DFT results

Crystal & Symmetry & Case & expt. & Method & Volume [Å³/atom] \\
\hline
MgCu$_{2}$TiO$_{4}$ & P-6m2 & - & - & PET-OMat-S (machine-learned potential) & 11.5 \\
Cu$_{3}$CoN & R3m & - & - & PBE & 11.6 \\
Hf2ZrTiO8 & I-4 & +1.2% biaxial strain in the (100) plane & - & r2SCAN+D3(BJ) & 11.0 \\
NaLaZr2O6 & I-42m & -1% biaxial strain in the (001) plane & - & PBE & 13.5 \\
CoPt$_{2}$RuSi$_{4}$ & Pm & at 6 GPa & - & r²SCAN & 13.4 \\
Pd$_{4}$SiGe & P-6m2 & - & - & MACE-MPA-0 (machine-learned potential) & 14.9 \\
Sr$_{3}$ZrTi$_{2}$O$_{9}$ & Cmmm & - & - & rigid-ion Morse (force field) & 12.9 \\
Hf3Mn2AlC5 & P63/mmc & - & - & PBE & 11.4 \\
Ta$_{3}$NbO$_{10}$ & Pm & +1% [010] uniaxial strain & - & MACE-MPA-0 (machine-learned potential) & 14.4 \\
MgPbO$_{2}$ & P4mm & - & - & LDA & 16.1 \\
NaFeF$_{3}$ & Cmcm & opposite spins on successive (001) layers & NaFeF3 (Cmcm): volume 11.95 Å³/atom (300 K, diffraction) & PBE & 12.3 \\
PbSnTe$_{2}$ & R-3m & - & - & AM05 & 32.5 \\